Computed values

CuPt-type InGaP$_2$, under an applied pressure of 1 GPa by LDA => mean atomic volume 22.0 Å³ per atom
YSc$_2$N$_3$ [No. 12] by MACE-MPA-0+D3(BJ) (machine-learned potential) (remark: without LO-TO splitting) => highest Γ-point phonon frequency 631 1/cm
tetragonal germanium disulfide [No. 122], under biaxial strain of -0.5% in the (110) plane by PBEsol => m$_h$* (harmonic average over directions) 0.571 m₀, strain-induced change in total energy 0.268 meV atom⁻¹, mean in-plane stress σ$_∥$ (positive = tensile) -0.214 GPa
Mn$_2$AlC$_2$ [No. 65], at the lattice parameters of Mn$_2$AlB$_2$ by r²SCAN => electronic density of states near the Fermi level (within about 0.2 eV) 0.388 states/eV per atom, degree of spin polarisation around E$_F$ -11.53 %, highest spin magnetic moment among all atomic sites 1.894 μB
ZnAg$_2$Sn [No. 225] by PBEsol => unit cell dimension a 6.634 Å, density ρ 9.096 g/cm3, average nearest-neighbor distance ⟨d$_{NN}$⟩ 2.873 Å
CoTi$_2$ [No. 225] by EAM (force field) => mean atomic volume 17.8 Å³ per atom; vs observed: CoTi2 (Fd-3m): volume 12.70 Å³/atom (diffraction)
CaPbAl$_4$Te$_8$ [No. 89] by revPBE (remark: doubtful: it includes the strain energy of another functional's geometry) => formation energy per atom -0.65 eV atom⁻¹
MnFeNi2 [P4/mmm], -1% biaxial strain in the (001) plane by PBE => electronic density of states near the Fermi level (within about 0.4 eV) 0.880 states/eV per atom, highest spin magnetic moment among all atomic sites 3.141 μB
V2CN [P4/mmm] by PBEsol => computed electronic band gap 0.00 eV
Nb$_5$C$_2$N$_3$ [No. 166], under biaxial strain of +3% in the (10$\bar{1}$0) plane by PBE => unit cell dimension c 39.99 Å, density ρ 7.685 g/cm3, average nearest-neighbor distance ⟨d$_{NN}$⟩ 2.208 Å, shortest center-to-vertex distance in the C coordination polyhedron 2.179 Å, distance from carbon to the furthest atom in its first coordination sphere 2.217 Å, ε$_{zz}$ (z normal to the (10$\bar{1}$0) plane) -2.091 %
Co$_3$PdSi$_4$ [No. 146], under biaxial strain of -1% in the (10$\bar{1}$0) plane by PBE => computed electronic band gap 0.00 eV
HAsS3 [R-3] by PBE+D3 (remark: without LO-TO splitting) => highest Γ-point phonon frequency 929 1/cm
BaCaAg$_2$Si$_2$ [No. 25] by RPBE (remark: doubtful: it relaxed to a cell whose proportions differ from the given one's by over 8%) => mean atomic volume 26.4 Å³ per atom
cubic calcium titanate [No. 221], under an applied pressure of 1.5 GPa by r²SCAN => conduction-band effective mass 0.58 m₀
Pt2Si [Pnma], on the lattice of Co2Si by PBEsol => average nearest-neighbor distance ⟨d$_{NN}$⟩ 2.244 Å, average distance from the Pt site to its 13 nearest neighbors 2.497 Å
HfSn3O8 [C2/m], +2.4% biaxial strain in the (001) plane, other dimensions held by r²SCAN+rVV10 => computed electronic band gap 2.11 eV
PbGeO2 [C2/m], at 3 GPa by rev-vdW-DF2 => computed electronic band gap 1.35 eV
Y$_2$CuS$_4$ [No. 139] by PBEsol (remark: doubtful) => electronic density of states near the Fermi level (within about 0.2 eV) 0.174 states/eV per atom
GaAl2N3 [Cm], +1.5% biaxial strain in the (010) plane by PBEsol => computed smallest valence-to-conduction band gap at the same k-point 3.089 eV; vs observed: GaAl2N3 (alloy, P63mc): band gap 4.87 eV (film, optical transmittance and reflectance)
CsKS [No. 216] by r²SCAN+D4 (remark: without LO-TO splitting) => highest Γ-point phonon frequency 148 1/cm
CaGe$_2$ (calcium digermanide) [No. 164] by PBE => energy per atom referenced to the R$\bar{3}$m structure 16.74 meV atom⁻¹
Hg$_2$Cd$_3$S$_4$Se [No. 160] by WC (remark: doubtful: it includes the strain energy of another functional's geometry) => formation energy per atom -0.43 eV atom⁻¹
Zn$_2$GaIn$_3$O$_8$ [No. 166], under biaxial strain of -2.4% in the (0001) plane by PET-OMat-S (machine-learned potential) => strain-induced change in total energy 12.75 meV atom⁻¹, mean in-plane stress σ$_∥$ (positive = tensile) -6.939 GPa
CoNi3Si8 [Pmmm], +1.5% biaxial strain in the (001) plane by r²SCAN (remark: doubtful) => strain-induced change in total energy 5.969 meV atom⁻¹
GaAl2Sb3 [Imm2] by r²SCAN => mean atomic volume 29.3 Å³ per atom
Mg2SnSiO6 [R3] by r²SCAN => formation energy per atom -2.60 eV atom⁻¹
TiGeO4 [Cmmm] by SevenNet-l3i5+D3(BJ) (machine-learned potential) => formation energy per atom -2.39 eV atom⁻¹
PbCuO$_2$ [No. 129], under biaxial strain of -1.6% in the (001) plane by rev-vdW-DF2 => unit cell dimension a 3.800 Å, unit cell dimension c 8.675 Å, density ρ 8.026 g/cm3, average nearest-neighbor distance ⟨d$_{NN}$⟩ 2.033 Å, shortest center-to-vertex distance in the Pb coordination polyhedron 2.311 Å, distance from lead to the furthest atom in its first coordination sphere 2.311 Å
WMoO$_6$ [No. 99], under biaxial strain of -0.8% in the (001) plane by PBEsol => mean atomic volume 13.8 Å³ per atom
MgZnO$_2$ [No. 166] by SevenNet-0 (machine-learned potential) => Hill shear modulus 65.87 GPa, modulus of elasticity (Hill average) 173.5 GPa, energy difference ΔE relative to Cmmm (form 1) 4.450 meV atom⁻¹
wurtzite cadmium telluride [No. 186] by PBEsol => density ρ 5.797 g/cm3, average nearest-neighbor distance ⟨d$_{NN}$⟩ 2.815 Å, unit cell dimension a 4.592 Å, unit cell dimension c 7.530 Å, average distance from the Te site to its 4 nearest neighbors 2.816 Å; vs observed: density 5.9 g/cm³ (wurtzite, 300 K), a = 4.57, c = 7.47 Å (wurtzite, 298 K)
VSe$_2$ (vanadium diselenide), two-dimensional crystal, at the lattice parameters of NbSe$_2$ by PBE => softest optical mode frequency at q = 0 (negative if unstable) 107.8 1/cm